Computed values

PtAgCuAl (Pmmm, orthorhombic), +2.4% uniaxial strain along [001] by PBE → density of states within about 0.2 eV of the Fermi energy 0.376 states/eV per atom, E_strained − E_unstrained 3.346 meV per atom, σ (uniaxial, tension positive) 2.946 GPa
Pb3Sn2S5 (C2/m, monoclinic) by r²SCAN → V/N 25.8 Å^3/atom
Ta2W3N5 (P-6m2, hexagonal) by LDA → calculated E_gap 0.00 eV
CaCd2P2 (P-3m1, trigonal), -2% biaxial strain in the (0001) plane by PBEsol → me* 0.11 m_0
ordered NaAuTe0.5Se0.5 (P4mm, tetragonal), at 1.5 GPa by r²SCAN → wavenumber of the lowest-lying optical phonon at the Brillouin zone centre (negative if imaginary) -75.31 cm-1
SrZnNF (P4/nmm, tetragonal) by TPSS → ΔHf -1.55 eV per atom
SrHfO3 (Cmcm, orthorhombic) by PET-OMat-S (machine-learned potential) → relative energy vs. the I4/mcm polymorph -1.48 meV per atom
Co2HfSi2 (I4/mmm, tetragonal), -1.5% biaxial strain in the (001) plane by MACE-MPA-0 (machine-learned potential) → V/N 13.3 Å^3/atom
LuCrO3 (Pnma) by PBEsol (remark: not the ground state) → unit-cell edge length a 5.494 angstrom, b-axis length 7.426 angstrom, lattice parameter c 5.123 angstrom, theoretical density 8.738 g/cm^3, average nearest-neighbor distance 2.010 angstrom, longest Lu bond length in the first coordination shell 2.624 angstrom [expt.: a = 5.502, b = 7.481, c = 5.179 Å (orthorhombic perovskite (GdFeO3 type), 295 K, Pnma setting, neutron powder diffraction, on the paper's own axes)]
Pb2HgF6 (I4/mmm) by SevenNet-0 (machine-learned potential) (remark: without LO-TO splitting) → highest Γ-point phonon frequency 384 cm-1
rocksalt NaCl (Fm-3m, cubic), +1% uniaxial strain along [001] by PBEsol (remark: without LO-TO splitting) → highest Γ-point phonon frequency 174 cm-1 [expt.: NaCl (Fm-3m): highest zone-centre phonon = 164 cm⁻¹ (film, far-infrared transmission)]
zincblende InP, -1.5% uniaxial strain along [110], other dimensions held by Vashishta (force field) → wavenumber of the lowest-lying optical phonon at the Brillouin zone centre (negative if imaginary) 330.8 cm-1
CSi2O6 (C222, orthorhombic) by r²SCAN → calculated lowest direct bandgap 6.651 eV
cubic perovskite SrZrO3 by PBEsol → ΔHf -3.36 eV per atom [expt.: SrZrO3 (Pnma): formation enthalpy = -1778.2 kJ/mol (298 K)]
24R-SiC by PBE → V/N 10.5 Å^3/atom [expt.: volume = 10.37 Å³/atom (24-layer polytype, diffraction)]
ordered CuAl0.25Ga0.75O2 (P-3m1, trigonal), -1.2% biaxial strain in the (0001) plane by PBE → calculated lowest direct bandgap 1.684 eV